{"compound": "WMoInKO₈", "space_group": "P3m1, No. 156", "method": "DFT-r2SCAN", "remark": "doubtful", "harmonic average of the effective mass of holes over crystal directions [m_0]": 2.831}
{"compound": "TaAlBa₂O₆", "space_group": "Fm3̄m, No. 225", "method": "DFT-PBEsol", "volume per atom [A^3/atom]": 13}
{"compound": "AlGaB₂Sb₄", "space_group": "Pmm2, No. 25", "system": "(001)-plane biaxial strain: +3%", "method": "DFT (LDA)", "energy difference ΔE with respect to the unstrained lattice [meV/atom]": 15.63, "direction-averaged in-plane stress σip (positive for tension) [GPa]": 3.600}
{"compound": "CoGaGe", "space_group": "P4/nmm", "method": "DFT (LDA)", "magnetic moment [Bohr magnetons per atom]": 0.1}
{"compound": "Sr3Mg2As4", "space_group": "C2/m", "method": "r2SCAN+SOC", "ΔHf [eV/atom]": -1.2}
{"compound": "ZnCd₂Mg", "space_group": "Fm3̄m, No. 225", "method": "DFT (LDA)", "volume per atom [A^3/atom]": 18}
{"compound": "Mg₂Si", "space_group": "P6̄2m, No. 189", "method": "DFT-r2SCAN", "basal-plane resistivity due to electron-phonon scattering at 300 K [μΩ cm]": 69.59, "300 K lattice-scattering resistivity along c [μΩ cm]": 24.79, "EPC constant λ": 0.403, "mean free path of electrons at 300 K [nm]": 8.628}
{"compound": "MgGeN2", "space_group": "R3m", "method": "DFT-HSE06", "theoretical Eg^dir [eV]": 1.516, "measured": "MgGeN2 (Pna21): band gap = 4.28 eV (film, optical transmittance)"}
{"compound": "La2Ni2GeSi", "space_group": "P-6m2", "method": "DFT-PBEsol", "lowest q = 0 optical phonon frequency ν_opt (minus sign if imaginary) [cm-1]": 75.99, "basal-plane resistivity due to electron-phonon scattering at 300 K [μΩ cm]": 42.44, "300 K lattice-scattering resistivity along c [μΩ cm]": 159.9, "EPC constant λ": 0.844, "mean free path of electrons at 300 K [nm]": 2.492}
{"compound": "ZnNb", "space_group": "P4/mmm, No. 123", "method": "DFT-HSE06", "volume per atom [A^3/atom]": 16}
{"compound": "PbSnF4", "space_group": "Amm2", "method": "DFT-PBEsol", "Γ-point frequency of the computational cell's topmost phonon branch [cm-1]": 332.9}
{"compound": "Zn₂MgO₃", "space_group": "I4̄m2, No. 119", "system": "at 4 GPa", "method": "DFT-r2SCAN", "volume per atom [A^3/atom]": 12}
{"compound": "RuTa₃", "space_group": "P4/mmm, No. 123", "method": "PET-MAD-S 1.6 (machine-learned potential)", "volume per atom [A^3/atom]": 17}
{"compound": "Ag₂SiTeO₆", "space_group": "R3, No. 146", "method": "DFT-HSE06", "remark": "without LO-TO splitting", "highest Γ-point phonon frequency [cm-1]": 748}
{"compound": "AlP", "space_group": "P4₂/mnm, No. 136", "system": "biaxially strained by +3% in the (100) plane, cell otherwise fixed", "method": "PBEsol+D3(BJ)", "theoretical Eg^dir [eV]": 1.574, "measured": "unstrained AlP (F-43m): smallest direct gap = 3.6 eV (298 K)"}
{"compound": "Ag₂Pd₄La", "space_group": "I4/mmm, No. 139", "method": "DFT-HSE06", "remark": "doubtful: it includes the strain energy of another functional's geometry", "ΔHf [eV/atom]": -0.6}
{"compound": "NiAs-type MgS", "method": "DFT-HSE06", "theoretical Eg [eV]": 4.5}
{"compound": "Ni₂Ti", "space_group": "Cmcm, No. 63", "system": "uniaxial [010] strain of +2%", "method": "HISS", "remark": "without LO-TO splitting", "highest Γ-point phonon frequency [cm-1]": 300}
{"compound": "Ta2Si", "space_group": "P-3m1", "system": "-3% biaxial strain in the (10-10) plane", "method": "rVV10", "lowest q = 0 optical phonon frequency ν_opt (minus sign if imaginary) [cm-1]": 118.5}
{"compound": "Ni₆ZrP₄", "space_group": "P6̄m2, No. 187", "method": "TPSS", "remark": "doubtful: it includes the strain energy of another functional's geometry", "ΔHf [eV/atom]": -0.7}
{"compound": "SnMnNa₂I₆", "space_group": "R3, No. 146", "method": "DFT-PBEsol", "largest local magnetic moment (spin contribution) [Bohr magnetons]": 4.448}
{"compound": "CaGeI₄", "space_group": "C2/m, No. 12", "method": "rVV10", "remark": "without LO-TO splitting", "highest Γ-point phonon frequency [cm-1]": 200}
{"compound": "Ag₂MgBaSi", "space_group": "I4̄m2, No. 119", "method": "PET-MAD-S 1.6 (machine-learned potential)", "compression modulus [GPa]": 53}
{"compound": "AlBN₂", "space_group": "Pm, No. 6", "method": "rev-vdW-DF2", "theoretical Eg [eV]": 1.6}